Computed values

Task: estimate the HSE06@PBE result for ZrSnGe$_{3}$SiN$_{8}$ [Pm, No. 6].
Answer: calculated minimum direct band gap 2.579 eV

Q: What does DFT-LDA give for β-SnSe (+1% biaxial strain parallel to (010)) (remark: without LO-TO splitting)?
A: The ω$_{max}$(Γ) is 171 cm⁻¹.

Q: What does DFT (PBE) give for Ni9Al3C [P4/mmm]?
A: The maximum local spin moment is 0.000 Bohr magnetons.

Task: estimate the DFT (PBEsol) result for NbZr$_{2}$O$_{6}$ [P$\bar{3}$m1, No. 164].
Answer: formation energy -3.10 eV/atom

Task: estimate the PET-OMat-S (machine-learned potential) result for a two-dimensional crystal of MoSTe (both in-plane lattice constants changed by -1%).
Answer: energy relative to the unstrained structure 2.845 meV per atom and avg. in-plane σ$_{2D}$ (tension > 0) -1.431 N/m

Q: What does DFT (PBE) give for ordered Ta$_{0.875}$Nb$_{0.125}$ [Im$\bar{3}$m, No. 229]?
A: The ν$_{H}$ is 0.361, the polycrystalline P-wave velocity is 4.184 km/s, the polycrystalline shear wave velocity is 1.951 km/s and the elastic Debye temperature θ$_{D}$ is 248.3 K.

Task: estimate the DFT (PBEsol) result for Fe$_{2}$Pd [I4/mmm, No. 139].
Answer: V/N 12.6 A^3/atom

Task: estimate the PBE+U result for zircon-type GdVO$_{4}$.
Answer: lattice parameter a 7.310 angstrom and unit-cell edge length c 6.421 angstrom
When it is measured, a = 7.223, c = 6.374 Å (293 K, diffraction).

Q: What does DFT-LDA give for NaGaSSe [R3m, No. 160]?
A: The V/N is 19.5 A^3/atom.

Q: What does mBJ give for Pb2BiNbO6 [Amm2]?
A: The conduction-band effective mass is 0.76 m0.

Task: estimate the PET-OMAD-S (machine-learned potential) result for Mg$_{3}$VN$_{3}$ [Cmcm, No. 63].
Answer: formation energy -0.90 eV/atom

Task: estimate the DFT (PBE) result for In$_{2}$Ga$_{2}$P$_{3}$Sb [Amm2, No. 38] (Pm site ordering) (remark: doubtful: it includes the strain energy of another functional's geometry).
Answer: energy difference ΔE with respect to the Amm2 ordered configuration 3.726 meV per atom

Q: What does DFT (PBEsol) give for Sb$_{2}$RuAlO$_{6}$ [C2/m, No. 12] (12 GPa) (remark: doubtful)?
A: The maximum local spin moment is 0.381 Bohr magnetons.

Q: What does DFT (PBE) give for ordered In$_{0.5}$Al$_{0.5}$P [P$\bar{4}$m2, No. 115] (+1% biaxial strain parallel to (001))?
A: The lattice parameter a is 4.084 angstrom, the unit-cell edge length c is 5.671 angstrom, the density is 3.576 g/cm^3, the average nearest-neighbour interatomic distance is 2.451 angstrom, the smallest first-neighbour distance of phosphorus is 2.413 angstrom and the maximum distance from P to its first-shell neighbors is 2.564 angstrom.

Q: What does DFT (PBE) give for pentlandite Co$_{9}$S$_{8}$ (+0.75% biaxial strain parallel to (001))?
A: The mean density of states in a window of roughly ±0.4 eV centred on E$_{F}$ is 0.467 states/eV per atom, the energy relative to the unstrained structure is 1.057 meV per atom and the average in-plane stress (tensile positive) is 1.761 GPa.

Task: estimate the DFT (PBEsol) result for TaNbO$_{5}$ [Pm, No. 6].
Answer: V/N 13.8 A^3/atom

Task: estimate the DFT (PBE) result for PtCu [P4/mmm] (at 3 GPa) (remark: without LO-TO splitting).
Answer: ω$_{max}$(Γ) 229 cm⁻¹

Q: What does DFT (PBEsol) give for Cs$_{4}$CdNi$_{3}$F$_{12}$ [R$\bar{3}$m, No. 166] (+2.4% biaxial strain parallel to (0001)) (remark: doubtful)?
A: The conduction-band effective mass is 6.85 m0.

Task: estimate the r2SCAN meta-GGA result for InAlPSb [Pmm2, No. 25] (remark: without LO-TO splitting).
Answer: ω$_{max}$(Γ) 364 cm⁻¹

Task: estimate the DFT (PBE) result for Ga$_{2}$InP$_{2}$Sb [P3m1, No. 156].
Answer: density 4.723 g/cm^3, average nearest-neighbour interatomic distance 2.452 angstrom, lattice parameter a 4.170 angstrom, unit-cell edge length c 10.23 angstrom and ⟨d$_{NN}$⟩ (In site, 4-fold coordination) 2.637 angstrom

Q: What does DFT (PBEsol) give for Hf$_{3}$Zn [Pmm2, No. 25]?
A: The lattice parameter a is 3.031 angstrom, the unit-cell parameter b is 4.966 angstrom, the unit-cell edge length c is 5.225 angstrom, the density is 12.69 g/cm^3 and the average nearest-neighbour interatomic distance is 2.965 angstrom.

Q: What does PET-MAD-S 1.6 (machine-learned potential) give for Ta$_{5}$HfC$_{3}$Si$_{3}$ [Cm, No. 8] (-2% biaxial strain parallel to (001))?
A: The energy relative to the unstrained structure is 13.93 meV per atom and the average in-plane stress (tensile positive) is -8.079 GPa.

Task: estimate the PBE+D3(BJ) result for WS$_{2}$ [P6$_{3}$/mmc, No. 194] (+1% biaxial strain parallel to (0001)).
Answer: energy relative to the unstrained structure 3.088 meV per atom and average in-plane stress (tensile positive) 2.922 GPa

Task: estimate the rev-vdW-DF2 result for ordered Sn$_{0.5}$Si$_{0.5}$C [Pmm2, No. 25].
Answer: lattice parameter a 2.637 angstrom, unit-cell parameter b 3.057 angstrom, unit-cell edge length c 7.378 angstrom, density 4.770 g/cm^3 and average nearest-neighbour interatomic distance 1.860 angstrom